{"compound": "MgPb2TeO6", "space_group": "Fm-3m", "method": "r²SCAN", "hole mass (harmonic mean over directions) [m_e]": 0.966}
{"compound": "HfZrGe2O8", "space_group": "P2", "method": "MACE-MPA-0 (machine-learned potential)", "formation energy [eV/atom]": -2.6}
{"compound": "NaAuC2N2", "space_group": "R-3", "system": "(0001)-plane biaxial strain: +1%", "method": "PBEsol", "remark": "doubtful", "hole mass (harmonic mean over directions) [m_e]": 0.360}
{"compound": "CdZnSeS", "space_group": "Pmm2", "system": "(001)-plane biaxial strain: -1%", "method": "GW (G0W0 from PBE)", "computed smallest direct gap [eV]": 1.613, "lab value": "Cd0.5Zn0.5S0.5Se0.5 (wurtzite, P63mc): band gap 2.45 eV (film, 300 K, optical transmission)"}
{"compound": "MgIrP2", "space_group": "R3m", "system": "at 3 GPa", "method": "PBE", "change in volume [%]": -3.183}
{"compound": "TaSnS4", "system": "two-dimensional (2D) nanosheet, biaxial in-plane strain ε = +2.4%", "method": "LDA", "density of states within about 0.2 eV of the Fermi level [states/eV per atom]": 0.418, "mean in-plane stress, positive in tension [N/m]": 1.810}
{"compound": "ScSb3Se4Te2", "space_group": "R3m", "system": "uniaxial strain ε = +2% along [0001]", "method": "PBE+D3(BJ)", "lattice constant c [Å]": 58.48, "density [g/cm³]": 5.939, "mean distance to the nearest neighbour [Å]": 2.851, "shortest distance from Sc to its first shell of neighbours [Å]": 2.667, "longest distance from Sc to its first shell of neighbours [Å]": 2.844}
{"compound": "Ag2Cu3Al5", "space_group": "C2/m", "system": "+4.5% shear strain between [001] and [010]", "method": "EAM (force field)", "remark": "doubtful: it relaxed to a cell whose proportions differ from the given one's by over 8%", "energy relative to the unstrained cell [meV/atom]": 2.034, "shear stress [GPa]": 0.827}
{"compound": "Zr2HfGeSi2N8", "space_group": "Cm", "method": "PBEsol", "electron effective mass [m_e]": 0.43}
{"compound": "In2NP", "space_group": "P3m1", "system": "(10-10) biaxial strain, ε_∥ = +1.6%, ε_⊥ = 0", "method": "LDA", "density of states within about 0.2 eV of the Fermi level [states/eV per atom]": 0.133, "energy relative to the unstrained cell [meV/atom]": 6.605, "mean in-plane stress, positive in tension [GPa]": 3.222}
{"compound": "Fe2Co3Ni3", "space_group": "P4mm", "method": "EAM (force field)", "lowest optical phonon at the zone centre (negative if imaginary) [cm⁻¹]": 147.1}
{"compound": "YTiO3", "space_group": "Pm-3m", "method": "SCAN", "density of states within about 0.2 eV of the Fermi level [states/eV per atom]": 0.371}